Calculated properties

SevenNet-l3i5 (machine-learned potential) predicts that Ti<sub>2</sub>W<sub>2</sub>CN (space group I-4m2, no. 119) has an elastic constant C<sub>44</sub> of 64.22 GPa, a polycrystalline Poisson's ratio ν (Hill average) of 0.316, a polycrystalline longitudinal sound velocity of 5.284 km/s, a shear sound speed (polycrystalline) of 2.741 km/s and a θ<sub>D</sub>^el of 393.8 K.

PET-OMAD-S (machine-learned potential) predicts that Al<sub>2</sub>Se<sub>2</sub>Te (space group I4<sub>1</sub>md, no. 109) (remark: without LO-TO splitting) has a top zone-centre optical mode of 425 cm-1.

optB88-vdW predicts that Ga<sub>3</sub>PAsBi (space group Imm2, no. 44) has a formation energy per atom of -0.17 eV atom⁻¹.

PBEsol+D3(BJ) gives cubic spinel cadmium indium oxide (+2.4% equibiaxial strain in (111)) a lowest optical phonon frequency at Γ (imaginary shown as negative) of 76.51 cm-1.

GGA-PBEsol predicts that Ca<sub>6</sub>Se<sub>3</sub>S<sub>2</sub> (space group C2/m, no. 12) has a formation energy per atom of -1.88 eV atom⁻¹.

GGA-PBEsol gives RbAuSeSO8 (space group P1) a formation energy per atom of -1.04 eV atom⁻¹.

r2SCAN-L gives W<sub>3</sub>Ta<sub>2</sub>C<sub>5</sub> (space group P-6m2, no. 187) (same cell size and shape as W<sub>3</sub>Mo<sub>2</sub>C<sub>5</sub>) an average DOS within approximately ±0.2 eV of the Fermi level of 0.419 states/eV per atom.

Experimentally, ZrO2 (phase not stated) has a bulk modulus of 212 GPa. r²SCAN gives tetragonal zirconium oxide a bulk elastic modulus of 191 GPa.

In experiments on unstrained ZnO (P63mc), the volume is 11.90 Å³/atom (293 K, diffraction). PET-OMAD-S+D3(BJ) (machine-learned potential) predicts that zinc monoxide (ε_[1-100] = -0.5%, uniaxial) has a volume of 11.6 Å3/atom.

HSE gives Ta<sub>2</sub>W<sub>3</sub>Ge (space group R-3m, no. 166) a calculated electronic band gap of 0.00 eV.

M08-HX gives Rb<sub>4</sub>Na<sub>2</sub>AsP (space group P-6m2, no. 187) (same cell size and shape as K<sub>4</sub>Na<sub>2</sub>AsP) a calculated electronic band gap of 2.45 eV.

r2SCAN+SOC gives Pd<sub>5</sub>Au<sub>2</sub>Cu (space group I4/mmm, no. 139) a volume of 15.1 Å3/atom.

PET-OMat-S (machine-learned potential) predicts that SrLaAg<sub>2</sub>As<sub>2</sub> (space group P-3m1, no. 164) (remark: without LO-TO splitting) has a top zone-centre optical mode of 184 cm-1.

SOGGA gives Hg5SSeTe3 (space group R3m) (-2% uniaxial strain along [0001]) (remark: without LO-TO splitting) a top zone-centre optical mode of 247 cm-1.

GGA-PBEsol gives Cs2PtCl2Br2 (space group #25) ((001) plane strained biaxially by -3%, remaining dimensions unchanged) (remark: without LO-TO splitting) a top zone-centre optical mode of 315 cm-1.

r²SCAN gives Tl<sub>3</sub>H<sub>2</sub>F (space group I4/mmm, no. 139) a m<sub>e</sub>* of 0.35 m₀.